DFT results

eulytite (bismuth orthosilicate) by rev-vdW-DF2 => elastic stiffness constant C33 143 GPa, elastic stiffness constant C44 49.4 GPa, elastic stiffness constant C66 49.4 GPa
pyrochlore yttrium dititanate by vdW-DF3-opt2 => elastic stiffness constant C33 346 GPa, elastic stiffness constant C44 101 GPa, elastic stiffness constant C66 101 GPa [experiment: C44 = 97.2 GPa (at room temperature, by resonant ultrasound spectroscopy, on a single crystal)]
lithium azide (space group #12) by optB86b-vdW => elastic stiffness constant C33 147 GPa, elastic stiffness constant C44 2.0 GPa, elastic stiffness constant C66 22.3 GPa
rock-salt NaF (space group Fm-3m) by r2SCAN => elastic stiffness constant C33 119 GPa, elastic stiffness constant C44 28.9 GPa, elastic stiffness constant C66 28.9 GPa [experiment: C44 = 28 GPa (single crystal, 298 K, adiabatic)]
C16 Zr2Ni by r2SCAN => elastic stiffness constant C33 160 GPa, elastic stiffness constant C44 24.2 GPa, elastic stiffness constant C66 4.9 GPa [experiment: C33 = 144.8 GPa (single crystal, 293 K), C44 = 23.99 GPa (single crystal, 293 K), C66 = 9.66 GPa (single crystal, 293 K)]
antiferroelectric orthorhombic lead hafnate by optB86b-vdW => elastic stiffness constant C33 260 GPa, elastic stiffness constant C44 72.9 GPa, elastic stiffness constant C66 84.9 GPa
mullite-type Bi2Ga4O9 by revTPSS => elastic stiffness constant C33 197 GPa, elastic stiffness constant C44 60.3 GPa, elastic stiffness constant C66 69.0 GPa
CaWO4 (space group I41/a) by PBEsol => elastic stiffness constant C33 129 GPa, elastic stiffness constant C44 29.2 GPa, elastic stiffness constant C66 34.5 GPa [experiment: C33 = 130.2 GPa (300 K, ultrasound velocities), C44 = 33.5 GPa (tetragonal, single crystal, 298 K), C66 = 45.073 GPa (single crystal)]
palladium cobaltate delafossite by r2SCAN+U => elastic stiffness constant C33 617 GPa, elastic stiffness constant C44 60.5 GPa, elastic stiffness constant C66 110 GPa
B20 cobalt monosilicide (space group #198) by r2SCAN+rVV10 => elastic stiffness constant C33 428 GPa, elastic stiffness constant C44 137 GPa, elastic stiffness constant C66 137 GPa [experiment: C44 = 115.9 GPa (single crystal, 300 K)]
CaPtO3 (space group Cmcm) by vdW-DF3-opt2 => elastic stiffness constant C33 316 GPa, elastic stiffness constant C44 69.0 GPa, elastic stiffness constant C66 88.9 GPa
barium manganese phosphide (BaMn2P2) (space group #139) by PBE+U => elastic stiffness constant C33 78.4 GPa, elastic stiffness constant C44 16.0 GPa, elastic stiffness constant C66 33.2 GPa
L12 trinickel silicide by r2SCAN+rVV10 => elastic stiffness constant C33 358 GPa, elastic stiffness constant C44 156 GPa, elastic stiffness constant C66 156 GPa
antifluorite magnesium germanide (space group #225) by PBE => elastic stiffness constant C33 108 GPa, elastic stiffness constant C44 41.9 GPa, elastic stiffness constant C66 41.9 GPa [experiment: C44 = 46.5 GPa]
hexagonal gallium(II) sulfide by MS2 => elastic stiffness constant C33 1.6 GPa, elastic stiffness constant C44 1.7 GPa, elastic stiffness constant C66 41.8 GPa [experiment: C33 = 36.4 GPa (β, neutron scattering), C44 = 8.1 GPa (β, single crystal, Brillouin scattering), C66 = 44.3 GPa (Brillouin scattering by Polian et al.)]
AlB2-type magnesium diboride (space group #191) by r2SCAN => elastic stiffness constant C33 284 GPa, elastic stiffness constant C44 76.6 GPa, elastic stiffness constant C66 199 GPa